* cubic CaSrBaSeO6 in #216: r²SCAN energy of formation -2.37 eV per atom
* monoclinic K2Cu5(OH)4Cl8·2H2O in #7: r²SCAN elastic constant (C44) 9.1 GPa, elastic constant (C55) 10.7 GPa, elastic constant (C66) 9.2 GPa, elastic constant (C15) -0.5 GPa, elastic constant (C25) 0.5 GPa, elastic constant (C35) 0.0 GPa
* monoclinic CoNb2P6O21 in #14: r2SCAN+U volume 13.3 Å³ per atom [observed: volume 13.07 Å³/atom (diffraction)]
* K2PbCdO4 in P2/m: r2SCAN shifted to the HSE06 gap refractive index at 589 nm (at 32° from c) 1.99, refractive index at 589 nm (along b) 2.11, refractive index at 589 nm (at 14° from a) 2.16
* GaPSe3S in P1: r2SCAN+rVV10 bulk over shear modulus 1.54, longitudinal sound speed 3.48 km/s, transverse sound speed 2.06 km/s, mean sound speed 2.28 km/s, Debye temperature 232 K, minimum lattice thermal conductivity 0.50 W/(m K)
* C28H28N2Ni2O14 in P-1: r2SCAN+rVV10 mean Bader charge (N) -1.32 e, mean Bader charge (H) 0.24 e, mean Bader charge (Ni) 1.37 e, mean Bader charge (C) 0.38 e, mean Bader charge (O) -1.25 e
* trigonal In2Pd4Zr3 in #164: r²SCAN energy of formation -0.67 eV per atom
* hexagonal HfLaGe3 in #194: r²SCAN electrons per atom (filled shells, Ge 4s) 1.3, band centre from the Fermi level (filled shells, Ge 4s) -8.85 eV, electrons per atom (filled shells, Ge 4p) 2.8, band centre from the Fermi level (filled shells, Ge 4p) -2.98 eV